DFT results

## TiHfCN (P3m1)
DFT-LDA results
theoretical bandgap: 0.0 eV

## B2 IrAl, 5 GPa
DFT (PBEsol) results
volume: 13 A^3/atom

## ordered Mg$_{0.25}$Zn$_{0.75}$O (P-43m)
DFT (PBEsol) results
volume: 12 A^3/atom

## Ga$_2$AlNAs$_2$ (I-4m2)
PET-MAD-S 1.6 (machine-learned potential) results
formation energy: -0.3 eV atom⁻¹

## B$_2$NAs (P-4m2), biaxial ε$_∥$ = +1%, (001) plane
optB86b-vdW results
total energy per atom referenced to zero strain: 2.424 meV per atom
mean biaxial stress (tension positive): 4.098 GPa

## 4H-germanium
GFN1-xTB (tight binding) results
volume: 24 A^3/atom
measured: Ge (Fd-3m): volume 22.64 Å³/atom (298 K, diffraction)

## TaSiC$_2$ (P3m1)
DFT (PBEsol) results
remark: without LO-TO splitting
highest optical phonon frequency at Γ: 727 1/cm

## L12 LaPd$_3$ (Pm-3m)
PET-OMAD-S (machine-learned potential) results
Voigt-Reuss-Hill Poisson ratio ν$_{VRH}$: 0.290
longitudinal sound velocity v$_l$ (polycrystalline): 5.987 km/s
polycrystalline transverse sound velocity: 3.254 km/s
Debye characteristic temperature from elastic data: 415.5 K

## ZB gallium(III) arsenide, 1 GPa
DFT (PBEsol) results
mean κ$_{lat}$ (T = 300 K): 37.20 W m-1 K-1
average lattice thermal conductivity of the isotopically pure crystal at 300 K: 38.04 W m-1 K-1
measured: GaAs (F-43m) at ambient pressure: thermal conductivity 0.44 W/(cm K)

## B3 beryllium sulphide, uniaxial [111] strain of +3%, laterally clamped
DFT (PBEsol) results
mean nearest-neighbour distance: 2.107 Å
shortest bond length from S to its first coordination sphere: 2.107 Å
distance from sulfur to the furthest atom in its first coordination sphere: 2.141 Å

## B3 beryllium telluride, under uniaxial strain of -0.5% in the [111] direction
GFN1-xTB (tight binding) results
total energy per atom referenced to zero strain: 0.286 meV per atom
tension-positive uniaxial stress: -0.875 GPa

## auricupride (AuCu$_3$), 4 GPa
SCAN results
near-Fermi-level density of states (DOS, window half-width ≈ 0.2 eV): 0.259 states/eV per atom

## zinc-blende cadmium sulphide, biaxial ε$_∥$ = +0.75%, (110) plane
Stillinger-Weber (force field) results
volume: 25 A^3/atom
measured: unstrained CdS (F-43m): volume 24.81 Å³/atom (diffraction)

## 2H-SnS2 (P-3m1), -1.5% biaxial strain in the (0001) plane
r2SCAN+D3(BJ) results
average electron effective mass: 0.42 m₀

## B6P (R-3m), +2.4% biaxial strain in the (0001) plane
DFT (PBEsol) results
volume: 9 A^3/atom

## rock-salt PbSe (Fm-3m), +1.5% uniaxial strain along [001]
GFN1-xTB (tight binding) results
volume: 26 A^3/atom
measured: unstrained PbSe (Fm-3m): volume 28.71 Å³/atom (diffraction)

## BaZn (Pm-3m)
DFT (PBEsol) results
volume: 32 A^3/atom

## delta-titanium dihydride (Fm-3m), biaxial ε$_∥$ = -3%, (001) plane
DFT (PBEsol) results
volumetric mass density: 3.986 g cm⁻³
mean nearest-neighbour distance: 1.893 Å
shortest bond length from Ti to its first coordination sphere: 1.893 Å
distance from titanium to the furthest atom in its first coordination sphere: 1.893 Å
out-of-plane strain normal to (001): 5.429 %
measured: unstrained TiH2 (fcc, Fm-3m): density 3.75 g/cm³

## ilmenite-type magnesium metasilicate
DFT-LDA results
theoretical bandgap: 6.0 eV
measured: MgSiO3 (enstatite, Pbca): band gap 8.8 eV (300 K, normal-incidence specular reflectance)

## B1 lithium chloride, (110) plane strained biaxially by +3%, remaining dimensions unchanged
PET-MAD-S 1.6 (machine-learned potential) results
total energy per atom referenced to zero strain: 7.679 meV per atom
mean biaxial stress (tension positive): 2.294 GPa

## ZrTi$_2$C$_3$ (Immm)
DFT (PBE) results
volume: 11 A^3/atom

## half-Heusler VFeSb
DFT (PBEsol) results
volumetric mass density: 8.102 g cm⁻³
mean nearest-neighbour distance: 2.478 Å
a: 5.722 Å
mean distance d$_{avg}$ of the 4 nearest atoms from the V site: 2.478 Å
measured: a = 5.82 Å (powder)

## alpha-quartz silicon dioxide
Vashishta (force field) results
volume: 13 A^3/atom
measured: volume 12.56 Å³/atom (diffraction)

## ordered GeS$_{0.5}$Te$_{0.5}$ (R3m), biaxial ε$_∥$ = +0.5%, (0001) plane
rev-vdW-DF2 results
volume: 24 A^3/atom